With vdW-DF-cx, we obtain for K2Hg3Sn2S8 (Aea2) a V/N of 27.1 A^3/atom. Measurements on it find a volume of 27.20 Å³/atom (293 K, diffraction).
Calculations on B20 CoSi (P213) with B3LYP yield a shear modulus (isotropic average) of 109 GPa, a Young's modulus (isotropic average) of 275 GPa, a ν (polycrystalline) of 0.268, an elastic modulus C11 of 321 GPa, an elastic modulus C12 of 136 GPa and an elastic modulus C13 of 136 GPa. As measured, it has a C11 of 345.3 GPa (single crystal, 300 K) and a C12 of 133.2 GPa (single crystal, 6.5 K, sound velocities).